TaMo2Si3C6 in P3m1 by SCAN -> electronic DOS in a window of about ±0.4 eV centered on the Fermi energy 0.393 states/eV per atom
Sc6Ru3Rh2 in Immm by HSE06 -> electronic DOS in a window of about ±0.4 eV centered on the Fermi energy 0.433 states/eV per atom
ferberite (FeWO4) in P2/c, +2.25% biaxial strain in the (001) plane by optB88-vdW -> electronic DOS in a window of about ±0.4 eV centered on the Fermi energy 0.494 states/eV per atom, spin polarisation in the vicinity of the Fermi level -99.80 %, maximum spin magnetic moment on a single atom 3.576 Bohr magnetons, strain energy per atom 8.530 meV/atom, average in-plane stress (tensile positive) 5.442 GPa [experiment: unstrained FeWO4 (P2/c): ordered moment = 4.75 μB (for Fe, 30 K, neutron powder diffraction)]
Mn3Pt in P-4m2, +0.8% uniaxial strain along [100] by PBEsol -> electronic DOS in a window of about ±0.4 eV centered on the Fermi energy 1.082 states/eV per atom, maximum spin magnetic moment on a single atom 2.614 Bohr magnetons, strain energy per atom 0.416 meV/atom, applied uniaxial stress (σ > 0 for tension) 1.367 GPa [experiment: unstrained Mn3Pt (cubic, Pm-3m): ordered moment = 3 μB (for Mn, 77 K)]